DFT results

Compound & Space group & System & Theory & Computed electronic band gap [eV] & lab value \\
\hline
S1 Se1 W1 & - & sheet & DFT-PBE & 1.70 & - \\
PbPtSe4 & - & sheet & DFT-r2SCAN & 0.19 & - \\
Br1 Cs2 F1 & P4/mmm, tetragonal & - & DFT-PBE & 4.33 & - \\
Ga2 In1 N3 & R3, rhombohedral & - & mBJ & 1.82 & - \\
P5Br2 & R-3m & - & PBE+D3(BJ) & 0.00 & - \\
As2 In5 N1 P2 & R3m, rhombohedral & - & r2SCAN+rVV10 & 0.00 & - \\
C3 Ge1 Pb4 & Pmm2, orthorhombic & - & DFT (LDA) & 0.00 & - \\
Cd2 In1 & I4/mmm, tetragonal & - & DFT-PBE & 0.00 & - \\
ordered Li$_{4}$Si$_{0.5}$Ge$_{0.5}$O$_{4}$ & Amm2, orthorhombic & +1.6% strain along the [010] axis, no transverse cell relaxation & DFT-PBEsol & 4.43 & - \\
Au1 Br3 Na1 & C2/m, monoclinic & under +1.12% shear between [001] and [010] & DFT-HSE06 & 0.84 & - \\
SiO2 & P6322 & +1.5% biaxial strain in the (11-20) plane, other dimensions held & PBE+D3 & 5.38 & unstrained SiO2 (phase not stated): band gap 9.0 eV (indirect) \\
chalcopyrite BeGeP$_{2}$ & - & under uniaxial strain of +1.5% in the [001] direction & RPBE & 0.94 & - \\
thortveitite-type indium disilicate & - & ε$_{biax}$ = +1.5% in the (100) plane & DFT-PBE & 2.53 & - \\
Br4 Cd3 F2 & I4/mmm, tetragonal & at 3 GPa & HSE06@PBE & 3.11 & - \\
B-phase vanadium dioxide & - & under +2.25% shear between [010] and [100] & DFT (LDA) & 0.00 & VO2 (C2/m): band gap 0.6 eV (give or take 0.1, in a phase that strain holds, at an unstated temperature, by infrared spectroscopy and ellipsometry, on a twinned crystal) \\
InGaAs2 & P3m1 & +1.6% biaxial strain in the (0001) plane, other dimensions held & vdW-DF & 0.00 & Ga0.5In0.5As (alloy, F-43m): band gap 0.72 eV (polycrystal, 300 K, direct, n = 5e16 to 2.5e18 cm-3, photoconductivity) \\